First-principles data

In the lab, Rh2MnSn (Fm-3m) shows a saturation moment per atom of 0.775 μB (L21, spontaneous magnetisation at 4.2 or 5 K). Within r²SCAN, Heusler Rh<sub>2</sub>MnSn (space group Fm-3m, #225) is found to have a net spin moment of 1.3 Bohr magnetons per atom.
In the lab, Sb2S3 (Pnma) shows a = 11.311, b = 3.836, c = 11.229 Å (diffraction, on the paper's own axes). stibnite Sb<sub>2</sub>S<sub>3</sub> was studied in vdW-DF-cx, where its lattice parameter along the a axis equals 11.227 Å, its b equals 3.846 Å and its c equals 10.979 Å.
Pb5Ge3O11 (space group P3) was studied in r²SCAN+rVV10, corrected for spin-orbit coupling, where its E<sub>form</sub> equals -1.5 eV per atom.
When CuAlSe2 (I-42d) is measured, the volume is 21.54 Å³/atom (diffraction). chalcopyrite CuAlSe<sub>2</sub> was studied in LAK, where its mean atomic volume equals 23 Å^3/atom.
Measurements on ScF3 (Pm-3m) find a bulk modulus of 60 GPa (powder, high-pressure diffraction in silicone oil). ScF3 (space group Pm-3m) was studied in optB86b-vdW, where its K<sub>0</sub> equals 94 GPa.
As measured, Nb3Au (Pm-3n) has a volume of 17.56 Å³/atom (diffraction). Nb<sub>3</sub>Au (space group Pm-3n, #223) was studied in HSEsol, where its mean atomic volume equals 17 Å^3/atom.
In experiments on SbAs (R3m), a = 4.066, c = 10.889 Å (single crystal, 295 K, single-crystal X-ray diffraction). Within DFT-LDA, SbAs (space group R3m, #160) is found to have a lattice parameter along the a axis of 4.030 Å and a c of 10.436 Å.
When KIO3 (P1) is measured, the refractive index is 1.8343 (at 589 nm, greatest principal value). rhombohedral KIO<sub>3</sub> (space group R3m, #160) was studied in PBE+D3 (remark: of the electrons alone, at long wavelengths), where its refractive index equals 1.97 and its double refraction equals 0.152.
In experiments on SbSI (phase not stated), the formation enthalpy is -25.4 kcal/mol, or -0.367 eV/atom (vapour pressure measurement). paraelectric SbSI (space group Pnma) was studied in revPBE+D3, where its E<sub>form</sub> equals -0.4 eV per atom.
Experiment gives CaNb2O6 (Pbcn) a formation enthalpy of -2664 kJ/mol (powder, 298.15 K). Within HSE, columbite-type CaNb<sub>2</sub>O<sub>6</sub> is found to have an E<sub>form</sub> of -3.0 eV per atom.
As measured, GaF3 (R-3c) has a band gap of 9.8 eV. GaF<sub>3</sub> (space group R-3c, #167) was studied in PBE0, where its calculated direct gap E<sub>g</sub>^dir equals 8.29 eV.
natalyite (NaVSi<sub>2</sub>O<sub>6</sub>) was studied in MS2, where its G (polycrystalline average) equals 70.9 GPa, its polycrystalline Young's modulus E equals 179 GPa, its aggregate Poisson's ratio equals 0.263, its elastic tensor component C<sub>11</sub> equals 217 GPa, its elastic tensor component C<sub>12</sub> equals 91.9 GPa and its elastic tensor component C<sub>13</sub> equals 59.0 GPa.
Within HSEsol, LaNi<sub>12</sub>B<sub>6</sub> (space group Cmc2<sub>1</sub>, #36) is found to have a site-resolved spin magnetic moment of Ni of 0.16 μB.
In experiments on LiClO4 (Pnma), the formation enthalpy is -375.3 kJ/mol, or -0.6483 eV/atom (298 K). LiClO<sub>4</sub> (space group Pnma, #62) was studied in revPBE, where its E<sub>form</sub> equals -0.4 eV per atom.
LaSbS<sub>2</sub>Br<sub>2</sub> (space group P2<sub>1</sub>/c, #14) was studied in r²SCAN, where its calculated direct gap E<sub>g</sub>^dir equals 2.56 eV.
Experimentally, Na2CdGe2Se6 (Cc) has a volume of 27.11 Å³/atom (296 K, diffraction). Na<sub>2</sub>CdGe<sub>2</sub>Se<sub>6</sub> (space group Cc, #9) was studied in HSE, where its mean atomic volume equals 29 Å^3/atom.
Within RPBE, monoclinic Nd<sub>2</sub>Ti<sub>2</sub>O<sub>7</sub> (space group P2<sub>1</sub>, #4) (remark: of the electrons alone, at long wavelengths) is found to have a refractive index of 2.30 and a double refraction of 0.138.
orthorhombic perovskite SmScO<sub>3</sub> was studied in optB88-vdW, where its elastic tensor component C<sub>33</sub> equals 283 GPa, its elastic tensor component C<sub>44</sub> equals 84.8 GPa and its elastic tensor component C<sub>66</sub> equals 104 GPa.
Co<sub>2</sub>B (space group I4/mcm, #140) was studied in r²SCAN+D3, where its E<sub>form</sub> equals -0.2 eV per atom.
Experimentally, AlO(OH) (Pnma) has a bulk modulus of 145.3 GPa (ultrasonics by Haussühl). Within RPBE, α-AlO(OH) is found to have a K<sub>0</sub> of 123 GPa.
In experiments on AlTi4N3 (P63/mmc), the bulk modulus is 216 GPa (powder, synchrotron X-ray diffraction in a diamond anvil cell to 55 GPa). Within r²SCAN+D4, AlTi4N3 (space group P63/mmc) is found to have a K<sub>0</sub> of 216 GPa.
When Pb5(PO4)3Cl (P63/m) is measured, a = 9.95, c = 7.31 Å (apatite). chloropyromorphite (Pb<sub>5</sub>(PO<sub>4</sub>)<sub>3</sub>Cl) was studied in revPBE+D3, where its lattice parameter along the a axis equals 10.058 Å and its c equals 7.335 Å.
Within MS2, Ca2N (space group R-3m) is found to have an elastic tensor component C<sub>33</sub> of 56.3 GPa, an elastic tensor component C<sub>44</sub> of 3.7 GPa and an elastic tensor component C<sub>66</sub> of 39.6 GPa.
As measured, KZnF3 (Pm-3m) has a bulk modulus of 77.6 GPa (from measured elastic constants). Within HSE, perovskite KZnF3 (space group Pm-3m) is found to have a K<sub>0</sub> of 78 GPa.